DFT results

Compound; Space group; Case; Functional; Remark; Result; measured
ZnBaClF3; Cmc2_1; -; HSE06, on the structure from r2SCAN, of the electrons alone, at long wavelengths; -; "birefringence in HSE06 0.059; refractive index in HSE06 1.620"; -
Ru3NbTa2; Pmma; -; DFT-r2SCAN; -; formation energy -0.34 eV per atom; -
InCsSb4; C2; temperature: 300; r2SCAN+rVV10; -; lattice thermal conductivity along c at 300 K by the Boltzmann equation in r2SCAN 0.44 W/(m K); -
Tm5Pb2Ge2; Cmce; -; DFT-r2SCAN; 4f levels left out; calculated band gap 0.00 eV; -
Li5Mg2Bi2Sb; R3m; -; HSE06+D3; -; magnetic moment 0.00 μB per atom; -
Pb2In8Zn; P4/mmm; -; DFT-r2SCAN; -; formation energy 0.03 eV per atom; -
SnPd2Mg(211) surface; Fm-3m; -; DFT-r2SCAN; -; work function 4.21 eV; -
ReTa5Cs6OCl4F30(10-1) surface; P1; -; r2SCAN+rVV10; -; surface energy 0.16 J/m²; -
ordered ZnZr0.9375Ti0.0625N2; P3m1; -; DFT-r2SCAN; -; "largest coupling of a longitudinal thickness vibration 5.1 %; largest longitudinal piezoelectric strain coefficient 15.3 pC/N; largest longitudinal piezoelectric stress coefficient 2.85 C/m²; largest transverse coefficient e31,f of a clamped film 3.49 C/m²; largest longitudinal piezoelectric voltage coefficient 33.1 mV m/N; largest harvesting figure e31,f²/ε 25.4 GPa"; -
Fe2N; P-3m1; -; DFT-r2SCAN; -; "largest atomic moment 2.99 μB; magnetisation 0.00 T; size of the spin polarisation at Fermi level 0.00 %; lead of parallel spins over the best other order -75 meV per magnetic atom"; "Fe2N (Pbcn): ordered moment = 0.06 μB (for Fe, average moment per Fe); Fe2N (ζ, Pbcn): saturation moment per atom = 0.033 μB (0 K)"
AuBS2; I-42d; -; DFT-HSE06; -; calculated band gap 2.50 eV; -
α-SnS; Pnma; temperature: 600, bands: hse06, doping: 19; Boltzmann transport at a constant relaxation time (r2SCAN's bands fitted to HSE06's, with spin-orbit coupling); -; "Seebeck coefficient with 10¹⁹ electrons per cm³ at 600 K from the bands alone -285 μV/K; conductivity mass with 10¹⁹ electrons per cm³ at 600 K 0.27 mₑ; complexity factor with 10¹⁹ electrons per cm³ at 600 K 2.2; peak power factor with electrons at 600 K for 10 fs 34.0 μW/(cm K²); peak power factor with electrons at 600 K for 10 fs along the best axis 84.9 μW/(cm K²); ratio of the best axis's peak power factor with electrons at 600 K to the worst axis's at that doping 5.1"; -
Y5C3; R-3m; -; DFT-r2SCAN; the magnetic order is undecided; "largest atomic moment 0.08 μB; magnetisation 0.09 T; size of the spin polarisation at Fermi level 47 %"; -
alpha-Bi2O3; P21/c; -; r2SCAN+rVV10; -; "density 9.52 g/cm³; energy above competing phases -50 meV/atom; cohesive energy 4.07 eV/atom"; density = 9.371 g/cm³ (α (bismite), 298 K, X-ray density), cohesive energy = 3.573 eV per atom (monoclinic, 0 K)
FeRbO2; P4_12_12; -; r2SCAN+U; -; magnetic moment 0.00 μB per atom; -
PbCa3Se4; Pm-3m; -; r2SCAN+rVV10; -; "density 4.99 g/cm³; energy above competing phases 13 meV/atom; cohesive energy 4.48 eV/atom"; -
pseudolyonsite (V2Cu3O8); -; -; r2SCAN+U; without LO-TO splitting; highest zone-center phonon 913 cm⁻¹; -
Ga2InRu; Pmn2_1; -; r2SCAN+rVV10; -; "density 7.77 g/cm³; energy above competing phases 21 meV/atom; cohesive energy 4.17 eV/atom"; -
Os5Zr4Sc; C2/m; -; the Boltzmann equation for a metal (on r2SCAN's electron-phonon coupling, with PBEsol's spin-orbit correction); -; "mean free path of electrons at 300 K in r2SCAN, with any correction for spin-orbit coupling 59.4 nm; phonon-limited resistivity at 300 K in r2SCAN, with any correction for spin-orbit coupling 3.41 μΩ cm; resistivity at 300 K of a square wire 8 nm wide in r2SCAN, with any correction for spin-orbit coupling 25.5 μΩ cm; Drude lifetime of the electrons at 300 K 63.1 fs; ratio of the highest to the lowest resistivity by direction in r2SCAN, with any correction for spin-orbit coupling 1.07; phonon-limited resistivity at 300 K along the best direction in r2SCAN, with any correction for spin-orbit coupling 3.27 μΩ cm"; -
NiTaB2(11-2) surface; C2/m; no spin; DFT-PBEsol; -; surface energy 3.02 J/m²; -
ScCoO3; R3c; -; G0W0@r2SCAN; -; "complexity factor of the holes by G0W0 3.2; hole mass by G0W0, in the lightest direction 5.95 mₑ; hole mass by G0W0, in the heaviest direction 8.47 mₑ; assured complexity factor of the holes by G0W0 3.2; assured density-of-states mass of the holes by G0W0 11.03 mₑ"; -
wolframite-type NbInO4; -; -; DFT-HSE06; -; calculated least direct gap 4.94 eV; -
Tm3S4; Cmmm; -; r2SCAN+rVV10; -; bulk modulus 78 GPa; -
AlMg2CuSe4; I-42m; -; a thermal average over PBEsol's bands (fitted to HSE06's); -; electrons' conductivity mass on HSE06's bands 0.195 mₑ; -
Ir3LaB2; P6/mmm; -; DFT-r2SCAN; -; "mean ε2 of the transitions between bands from 800 to 2500 nm 24.0; mean absorption of a small sphere in water from 700 to 1350 nm 4.6 μm² per μm³; mean absorption of a small sphere in water from 400 to 700 nm 12.7 μm² per μm³"; -
NiHfO3; R3c; -; r2SCAN+U; -; bulk modulus 193 GPa; -
Cs2PtTe2; Immm; -; DFT-HSE06; -; calculated least direct gap 2.34 eV; -
TiCuGd2O6; P-1; -; r2SCAN+U; -; "largest atomic moment 6.86 μB; magnetisation 0.00 T; lead of parallel spins over the best other order -4.1 meV per magnetic atom"; -
GaBeBSe4; I-4; -; DD-RSH-CAM with spin-orbit coupling; -; calculated excess of the least direct gap over the band gap by DD-RSH-CAM 0.05 eV; -
Cu7Mn; I4/mmm; -; DFT-r2SCAN; -; formation energy -0.01 eV per atom; -
NOB2F7(10-1) surface; P2_1; -; r2SCAN+rVV10; -; ionization energy 10.11 eV; -
Au2LiSb; Pmmn; -; DFT-r2SCAN; -; formation energy -0.30 eV per atom; -